DFT results

- YRhC2 (space group Amm2): OFR2 (remark: doubtful) average Fermi velocity 3.465 10⁵ m/s
- Ba2SrCa (space group F-43m): rMS-RPBEl (remark: doubtful) average Fermi velocity 2.023 10⁵ m/s
- MgCdZn2 (space group I4/mmm): HSE06 (remark: doubtful) average Fermi velocity 13.25 10⁵ m/s
- B19 TiAu (space group Pmma), +1.5% (001) biaxial strain, out-of-plane dimension fixed: r²SCAN average Fermi velocity 3.668 10⁵ m/s, spin polarization near E_F 5.76 %, largest local spin magnetic moment μ_spin 1.038 μB, E_strain 7.274 meV/atom, ⟨σ_∥⟩ (tension positive) 4.375 GPa [experiment: TiAu (Pmma): ordered moment = 0.15 μB (for Ti, at 2 K, by neutron diffraction, on a polycrystal)]
- Pt2AgZn (space group P4/mmm), pressurized to 6 GPa: HSE06 (remark: doubtful) average Fermi velocity 12.06 10⁵ m/s
- Sc2ZrZn (space group P4/mmm): rev-vdW-DF2 (remark: doubtful) average Fermi velocity 2.355 10⁵ m/s
- ZrZn (space group P4/mmm): BEEF-vdW (remark: doubtful) average Fermi velocity 2.901 10⁵ m/s, unscreened plasma energy averaged over polarisation directions 1.895 eV, free-carrier plasma energy in the ab plane 1.884 eV, bare c-axis plasma frequency ω_p,c 1.918 eV, bulk resistivity × MFP, directional mean 53.90 10⁻¹⁶ Ω m², ρ_0λ within the basal plane 54.93 10⁻¹⁶ Ω m²
- Sr2Ir (space group Fm-3m): HSE06 average Fermi velocity 4.398 10⁵ m/s
- TiS (space group P6_3/mmc), -2.4% (10-10) biaxial strain, out-of-plane dimension fixed: HSE06 average Fermi velocity 3.523 10⁵ m/s, E_strain 20.44 meV/atom, ⟨σ_∥⟩ (tension positive) -10.24 GPa
- Ti3Sn (space group Pm-3m), +1% uniaxial strain along [111], other dimensions held: HSE06 (remark: doubtful) average Fermi velocity 2.226 10⁵ m/s
- Ba3La (space group P-6m2), constrained to the Ba3Sr lattice: HISS (remark: doubtful) average Fermi velocity 1.340 10⁵ m/s
- AgGaSn2 (space group P4/mmm): PBEsol (remark: doubtful) average Fermi velocity 8.898 10⁵ m/s
- W2RuAg (space group Cmmm): PBEsol (remark: doubtful) average Fermi velocity 4.628 10⁵ m/s
- SrMgAu2 (space group P4/mmm), constrained to the CaMgAu2 lattice: PBEsol (remark: doubtful) average Fermi velocity 6.780 10⁵ m/s
- Lu2ZrIn (space group P4/mmm), on the lattice of Sc2ZrIn: optB88-vdW (remark: doubtful) average Fermi velocity 3.091 10⁵ m/s
- LaAl2Sb (space group P4/mmm): PBEsol (remark: doubtful) average Fermi velocity 5.955 10⁵ m/s
- HfSi (space group Cmcm): HISS (remark: doubtful) average Fermi velocity 6.137 10⁵ m/s
- HfAuMg2 (space group F-43m): r²SCAN (remark: doubtful) average Fermi velocity 5.189 10⁵ m/s
- LaScZn2 (space group Fm-3m): LDA average Fermi velocity 2.780 10⁵ m/s
- ZrTiAgIn (space group P4mm), on the lattice of ZrTiCuIn: mBEEF (remark: doubtful) average Fermi velocity 3.312 10⁵ m/s
- La3Ge (space group Pm-3m), constrained to the La3Sn lattice: r²SCAN (remark: doubtful) average Fermi velocity 3.499 10⁵ m/s
- Ba2AgGa (space group R3m): PBEsol (remark: doubtful) average Fermi velocity 2.949 10⁵ m/s
- MgPt2In (space group P4/mmm): LDA+SOC (remark: doubtful) average Fermi velocity 8.930 10⁵ m/s
- Mg2PtAg (space group P4/mmm): r²SCAN average Fermi velocity 9.209 10⁵ m/s, unscreened plasma energy averaged over polarisation directions 7.124 eV, free-carrier plasma energy in the ab plane 7.545 eV, bare c-axis plasma frequency ω_p,c 6.198 eV, bulk resistivity × MFP, directional mean 9.559 10⁻¹⁶ Ω m², ρ_0λ within the basal plane 9.790 10⁻¹⁶ Ω m²
- alpha-Ta2C, strained +2.4% in shear between [11-20] and [1-100]: HSE06 (remark: doubtful) average Fermi velocity 4.690 10⁵ m/s
- Mg2GeSi (space group Amm2): r2SCAN+D3(BJ) (remark: doubtful) average Fermi velocity 7.430 10⁵ m/s
- MgZr3 (space group Pm-3m): PBEsol+SOC (remark: doubtful) average Fermi velocity 2.257 10⁵ m/s
- RuPt3 (space group Pmmm), constrained to the RuIr3 lattice: rSCAN (remark: doubtful) average Fermi velocity 3.722 10⁵ m/s
- Sr2IrZn (space group R3m): HSE06 (remark: doubtful) average Fermi velocity 5.308 10⁵ m/s
- CuAg3 (space group Pm-3m): HSE06 (remark: doubtful) average Fermi velocity 11.29 10⁵ m/s
- PdCuSb2 (space group P-3m1): HSE06 (remark: doubtful) average Fermi velocity 8.636 10⁵ m/s
- TaAl (space group Cmcm): PBEsol (remark: doubtful) average Fermi velocity 4.893 10⁵ m/s